First-principles data

As measured, unstrained ZrS3 (P21/m) has a band gap of 2.0 eV (roughly, at an unstated temperature). Calculations on monoclinic ZrS$_3$ (zirconium trisulfide) (P2$_1$/m) (+3% strain applied along the [010] axis) with HSE06+D3(BJ) yield a computed energy gap of 2.04 eV.
Calculations on rhombohedral Lu$_2$BiSbO$_6$ (R3) with DFT (r2SCAN) (remark: doubtful) yield a hole effective mass (harmonic mean over directions) of 3.973 mₑ.
Calculations on MgNi3S4 (P-43m) with DFT (PBEsol) yield a density of states N(E) averaged over approximately E$_F$ ± 0.2 eV of 0.810 states/eV per atom, an arithmetic mean of the Voigt and Reuss shear moduli of 25.28 GPa, a VRH Young's modulus of 65.68 GPa, an elastic stiffness constant C$_{11}$ of 99.03 GPa, an elastic stiffness constant C$_{12}$ of 32.22 GPa and an elastic stiffness constant C$_{44}$ of 20.96 GPa.
Calculations on YAlO3 (Pnma) with r²SCAN+D3(BJ) (remark: without LO-TO splitting) yield a maximum zone-center phonon frequency (no LO-TO splitting) of 748 cm-1.
With SevenNet-l3i5 (machine-learned potential), we obtain for Mg5SSe3Te (R3m) a volume of 27.5 A^3/atom.
Calculations on orthorhombic Mg$_5$STe$_4$ (Imm2) with DFT (PBEsol) yield a hole effective mass (harmonic mean over directions) of 0.593 mₑ, an arithmetic mean of the Voigt and Reuss shear moduli of 12.67 GPa, a VRH Young's modulus of 34.29 GPa, a Hill-averaged Poisson ratio of 0.354 and a longitudinal sound speed in the polycrystalline material of 3.956 km/s.
Calculations on CoAg3C6P6 (P-31m) with PET-OMat-S (machine-learned potential) (remark: doubtful: it relaxed to a cell whose proportions differ from the given one's by over 8%; without LO-TO splitting) yield a maximum zone-center phonon frequency (no LO-TO splitting) of 1276 cm-1.
Calculations on Zr2N2O (C2/m) with BEEF-vdW yield a volume of 15.1 A^3/atom.
With DFT (PBEsol), we obtain for tetragonal HfSH$_2$ (I4mm) (at the lattice parameters of HfSeH$_2$) a computed energy gap of 0.37 eV.
With DFT (r2SCAN), we obtain for tetragonal Mn$_4$Fe$_2$GeSi (P-4m2) (P = 8 GPa) (remark: doubtful) a volume of 11.2 A^3/atom.
With EAM (force field), we obtain for rhombohedral Ti$_3$Mo$_2$ (R-3m) (under biaxial strain of +1% in the (0001) plane) a strain energy per atom of 3.182 meV/atom and a ⟨σ$_∥$⟩ (tension positive) of 3.023 GPa.
With hybrid DFT (HSE06), we obtain for trigonal Mo$_2$RhS$_2$Se$_4$ (P3m1) (remark: doubtful: it includes the strain energy of another functional's geometry) a ΔH$_f$ of -0.51 eV atom⁻¹.